Computed values

Crystal & Space group & System & experimental value & Functional & Remark & Result \\
\hline
La3ScAl4O12 & Im-3m & - & - & mBJ & doubtful & hole eff. mass (directional harmonic avg.) 0.974 m₀ \\
Pt3Cu2Al3 & P4mm & - & - & hybrid DFT (HSE06) & - & DOS near E_F (about ±0.4 eV) 0.283 states/eV per atom \\
hexagonal Sc₂Co₃Si (scandium cobalt silicide) & P6₃/mmc & Si-site Ge (GeSi), on 1 of 6 sublattice sites & - & HSEsol & - & DOS near E_F (about ±0.4 eV) 0.404 states/eV per atom \\
orthorhombic Y₂Ge₃ (yttrium germanide) & Immm & - & - & DFT-LDA & - & DOS near E_F (about ±0.4 eV) 0.367 states/eV per atom \\
monoclinic Na₂TiO₃ (sodium titanium oxide) & C2/c & (001) slab, slab thickness = 5.0 Å & - & DFT (PBEsol) & - & ionisation energy 4.68 eV \\
orthorhombic IrGaS (iridium gallium sulfide) & Pmn2₁ & neutral S-on-Ir antisite (SIr), supercell of 24 atoms & - & DFT (r2SCAN) & - & computed maximum bandgap in the neighbourhood of the Fermi energy 0.362 eV; computed ε(lowest unoccupied) − ε(highest occupied) 0.000 eV \\
rhombohedral intermetallic In₅Sn & R32 & (101̄0) slab, slab thickness = 6.6 Å & - & DFT (r2SCAN) & - & electron work function 4.06 eV \\
AgZnPS4 & I-4 & (100) surface, 11.3 Å film & bulk AgZnPS4 (phase not stated): band gap 2.76 eV & hybrid DFT (HSE06) & - & computed bandgap 3.62 eV \\
monoclinic Sr₂LaTaO₆ (strontium lanthanum tantalum oxide) & C2/m & - & - & MACE-MPA-0+D3(BJ) (machine-learned potential) & - & ΔE_f -3.34 eV/atom \\
Ti2Si2MoC5 & R3m & Ga substituting for Si (site 2 of 2), 1 in 8 & - & HSE12s & - & DOS near E_F (about ±0.4 eV) 0.231 states/eV per atom \\
tetragonal intermetallic Sc₃CoAu₂ & P4/mmm & - & - & DFT (r2SCAN) & - & ΔE_f -0.70 eV/atom \\
K3InBr4 & I4/mmm & neutral In vacancy, 32-atom cell & - & DFT (r2SCAN) & - & total spin magnetic moment of the cell 1 Bohr magnetons; largest single-site spin moment (m_max) 0.389 Bohr magnetons \\
rhombohedral Pb₄CdS₃Se₂ & R3m & - & - & DFT (PBEsol) & - & mean atomic volume 25.4 Å³ per atom \\
Nb2Fe & I4/mmm & - & - & hybrid DFT (HSE06) & - & magnetic moment 0.27 μ_B/atom \\
Hf2SnGeO8 & I-4m2 & - & - & MACE-MPA-0+D3(BJ) (machine-learned potential) & - & G_Hill 57.46 GPa; VRH Young's modulus 157.3 GPa; largest normal-mode wavenumber at the simulation cell's Brillouin-zone center 863.5 cm-1; mixing energy relative to HfGeO₄ and HfSnO₄ in the I41/amd structure 9.678 meV per atom; VRH Poisson's ratio 0.369; polycrystalline P-wave velocity 6.082 km s⁻¹ \\
trigonal Ba₃ScSn₂O₉ (barium scandium tin oxide) & P3̄m1 & Sn-site Ti (TiSn), on 1 of 6 sublattice sites & - & r²SCAN+D3(BJ)-ATM & - & DOS near E_F (about ±0.4 eV) 0.531 states/eV per atom; spin polarisation near the Fermi level -37.51 %; total spin magnetic moment of the cell 2.918 Bohr magnetons; largest single-site spin moment (m_max) 0.162 Bohr magnetons \\
orthorhombic Co₃Si (cobalt silicide) & Cmcm & (001) slab, slab thickness = 5.5 Å & - & DFT (PBEsol) & - & electron work function 4.95 eV \\
Co2Ni4CuPt3 & C2 & - & - & EAM (force field) & - & G_Hill 58.70 GPa; VRH Young's modulus 160.1 GPa; largest normal-mode wavenumber at the simulation cell's Brillouin-zone center 279.3 cm-1; mixing energy relative to CoNi₂Cu₂ and CoNi₂Pt₂ in the Imm2 structure -21.60 meV per atom; VRH Poisson's ratio 0.364; polycrystalline P-wave velocity 4.420 km s⁻¹ \\
monoclinic H₆AlO₄I & C2/c & Al-site Ge (GeAl), on 1 of 4 sublattice sites & - & PBEsol+D3(BJ) & doubtful: it includes the strain energy of another functional's geometry & substitution energy 5.87 eV \\
B2 ZrCo & Pm3̄m & neutral Zr-on-Co antisite (ZrCo), zirconium-rich, 32 atoms/cell & - & MACE-MPA-0 (machine-learned potential) & not the ground state & defect formation energy 1.48 eV \\
monoclinic Hf₆NbC₄N₃ & Cm & neutral Hf vacancy (VHf) (site 5 of 6), supercell of 42 atoms & - & DFT (r2SCAN) & doubtful: the cells may differ in a second way, such as a distortion that only some of them made, so their differences needn't come from the stated change & maximum host-atom displacement 0.227 Å \\
tetragonal CdGa₂SiAs₄ & I4̄2m & - & - & hybrid DFT (HSE06) & - & mass density 5.144 g/cc; average nearest-neighbor distance 2.419 Å; unit-cell parameter a 5.783 Å; length of lattice vector c 11.19 Å; average distance between Ga and its 4 nearest neighbours 2.473 Å \\
trigonal Zr₂TaSiC₄ & P3m1 & (112̄0) slab, slab thickness = 6.8 Å & - & DFT (r2SCAN) & - & electron affinity (EA) 3.18 eV \\
orthorhombic Si₂CSn & Fmm2 & (100) slab, slab thickness = 16.5 Å & - & DFT-LDA & doubtful: it includes the strain energy of another functional's geometry & E_surf 1.09 J/m^2 \\
monoclinic ZrSn₂PtSe₈ (zirconium tin platinum selenide) & C2 & two-dimensional crystal, 1L & - & rVV10 & - & ionisation energy 5.93 eV \\
MgSnFeF6 & C2 & - & - & DFT (PBEsol) & - & ΔE_f -2.49 eV/atom \\
tetragonal intermetallic HfIrRhSn & I4̄m2 & neutral Sn vacancy (VSn), supercell of 32 atoms & - & DFT (r2SCAN) & doubtful & DOS near E_F (about ±0.4 eV) 0.307 states/eV per atom \\
Al6NAsSb4 & C2 & Te substituting for Sb (site 1 of 4), 6.25% Te & - & DFT (PBEsol) & - & DOS near E_F (about ±0.4 eV) 0.126 states/eV per atom \\
In2STe2 & Imm2 & (100) surface, 6.5 Å film & - & DFT (r2SCAN) & - & computed direct band gap 1.796 eV \\
TlSe-type KInS₂ & - & neutral K self-interstitial (Kᵢ), 32-atom host supercell, chemical potentials taken from the elemental phases & - & PET-OMat-S (machine-learned potential) & - & defect formation energy 1.03 eV \\
Mg5Ga2 & C2/c & (001) surface, 6.8 Å film & - & MACE-MPA-0 (machine-learned potential) & - & E_surf 0.68 J/m^2 \\
orthorhombic Li₂ZrO₃ (lithium zirconium oxide) & Cmmm & (010) slab, slab thickness = 9.5 Å & bulk Li2ZrO3 (C2/c): smallest direct gap 5.5 eV (powder, UV-vis diffuse reflectance) & DFT (r2SCAN) & - & computed bandgap 4.20 eV \\